DFT results

[GFN1-xTB (tight binding)] WSSe (P-6m2), -1.6% biaxial strain in the (0001) plane: total energy per atom referenced to zero strain = 6.540 meV atom⁻¹, ⟨σ∥⟩ (tension positive) = -3.757 GPa
[PBE] HfZrTiN3 (Imm2, no. 44), +1.5% biaxial strain in the (001) plane: DOS within ~0.2 eV of EF = 0.390 states/eV per atom
[LAK] YI3, sheet: electron affinity = 3.3 eV
[r2SCAN] Mg6SSe5 (R3, no. 146): B0 = 51 GPa
[PBEsol] CuAlO2 (I-42d, no. 122), +2.4% biaxial strain in the (001) plane: volume = 11 Å³/atom; vs experiment: unstrained CuAlO2 (R-3m): volume 10.04 Å³/atom (diffraction)
[LDA] VSi5C6 (P3m1, no. 156), spins ferromagnetic: net magnetization = 0.0 μB per atom
[r2SCAN] Sr2CuWO6 (Fm-3m, no. 225): lattice parameter a = 7.928 Å, mass per unit volume = 6.912 g/cm^3, average nearest-neighbor distance = 2.108 Å
[HSE06] Ce2ZrS6 (P-3m1) (remark: doubtful: the step to a band edge, which was taken from another method's bands, may not hold here): calculated band-gap energy = 0.9 eV